Calculated properties

Task: estimate the DFT (PBE) result for the (001) face of B1 NaF (film 11.4 angstroms in thickness) (remark: doubtful: it includes the strain energy of another functional's geometry).
Answer: surface energy σ 0.22 J/m^2

Task: estimate the PW91 result for monoclinic In6As4SbP (space group Cm) (remark: doubtful: it includes the strain energy of another functional's geometry).
Answer: E_f -0.22 eV per atom

Task: estimate the PBE+D3(BJ) result for 1T-TiSe2 (space group P-3m1).
Answer: average DOS within approximately ±0.2 eV of the Fermi level 0.314 states/eV per atom and avg. Fermi velocity vF 4.187 10⁵ m/s

Q: What does SCAN give for the (101) face of tetragonal KInTe2 (space group I4/mcm) (film 11.3 angstroms in thickness)?
A: The calculated minimum direct energy gap is 1.636 eV.

Q: What does DFT (r2SCAN) give for a (11-20)-cut slab of CrNiTe2 (approximately 8 Å thick) (remark: doubtful)?
A: The magnetization M is 0.90 μ_B/atom.

Task: estimate the DFT (PBEsol) result for β-AlCo.
Answer: B0 195 GPa
When it is measured, the bulk modulus is 162 GPa (CsCl type).

Task: estimate the PET-OMAD-S (machine-learned potential) result for the (0001) face of trigonal Pt2Ga3 (space group P-3m1) (film 5.3 angstroms in thickness).
Answer: surface energy σ 1.02 J/m^2

Q: What does DFT (PBEsol) give for the (101) face of tetragonal NiO (space group P42/mmc) (film 4.9 angstroms in thickness)?
A: The calculated band gap Eg is 0.00 eV.
In the lab, bulk NiO (rock salt, Fm-3m) shows a band gap of 3.7 eV.

Q: What does DFT (PBE) give for monoclinic W2Mo (space group C2/m)?
A: The average DOS within approximately ±0.2 eV of the Fermi level is 0.509 states/eV per atom.

Task: estimate the DFT (PBE) result for a nitrogen-for-oxygen substitution in calcite-type ScBO3 (space group R-3c) (dopant: N, 8.33%).
Answer: total magnetization of the cell 1 μB and maximum spin magnetic moment on a single atom 0.403 μB

Q: What does PBEsol+U give for spinel CdCr2Se4 (space group Fd-3m)?
A: The average volume per atom is 22.5 Å³ per atom.
Experiment gives it a volume of 22.12 Å³/atom (diffraction).

Q: What does PBE+D3(BJ) give for PbSnI6 (space group R3)?
A: The E_f is -0.77 eV per atom.

Task: estimate the DFT (PBE) result for rhombohedral ordered GeTe0.25Se0.75 (space group R3m).
Answer: directional harmonic mean hole mass ⟨1/mh*⟩⁻¹ 0.265 m0 and energy relative to the composition-weighted average of GeTe and GeSe in their R3m forms 15.03 meV per atom

Task: estimate the hybrid DFT (HSE06) result for a gallium-for-cadmium substitution in a sheet of CdI2 (1/12 substitution).
Answer: CBM depth below vacuum 5.02 eV

Q: What does PBEsol+D3 give for the (11-20) face of trigonal Mg3P2 (space group P-3m1) (film 6.2 angstroms in thickness) (remark: doubtful: it includes the strain energy of another functional's geometry)?
A: The surface energy σ is 1.26 J/m^2.

Task: estimate the WC result for a neutral titanium antisite on the ruthenium site in tetragonal TiRuO4 (space group P-421m) (24-atom supercell).
Answer: average DOS within approximately ±0.4 eV of the Fermi level 0.431 states/eV per atom

Q: What does SevenNet-0 (machine-learned potential) give for rhombohedral ordered Mg0.5Hg0.5Se (space group R3m)?
A: The E_f is -0.71 eV per atom.

Q: What does DFT (r2SCAN) give for rhombohedral Ta3Nb3Fe7 (space group R3m) (remark: doubtful)?
A: The average volume per atom is 14.4 Å³ per atom.

Q: What does DFT (PBE) give for trigonal NbMoCN (space group P3m1)?
A: The unit-cell parameter a is 2.932 angstrom and the unit-cell edge length c is 5.782 angstrom.

Q: What does DFT (PBEsol) give for the (100) face of orthorhombic ordered Ti0.5Zr0.5 (space group Pmmn) (film 9.2 angstroms in thickness)?
A: The mean distance to the closest neighbouring atom is 2.837 angstrom, the film thickness (nucleus to nucleus) is 7.744 angstrom and the shortest interatomic distance is 2.794 angstrom.

Task: estimate the PBE0@PBE result for the (110) face of cubic CsKSnCl6 (space group F-43m) (film 11.1 angstroms in thickness).
Answer: calculated band gap Eg 4.76 eV

Task: estimate the PBE+D3 result for rhombohedral Ga2AlInO6 (space group R3).
Answer: calculated widest band gap in the vicinity of the Fermi level 2.366 eV and calculated gap between the highest occupied and lowest unoccupied levels 2.366 eV

Task: estimate the DFT (r2SCAN) result for Cl substituting for O (next to 1 Al and 2 Ta) in AlTaO4 (space group Pbcn) (3.12% Cl).
Answer: unit-cell parameter a 4.518 angstrom, unit-cell parameter b 11.31 angstrom, unit-cell edge length c 4.808 angstrom, average of the 3 shortest interatomic distances from the doping site 2.342 angstrom and relative change in volume per atom 2.091 %

Q: What does DFT (PBEsol) give for the (001) face of cubic PdSi (space group P213) (film 9.7 angstroms in thickness)?
A: The average DOS within approximately ±0.2 eV of the Fermi level is 0.363 states/eV per atom.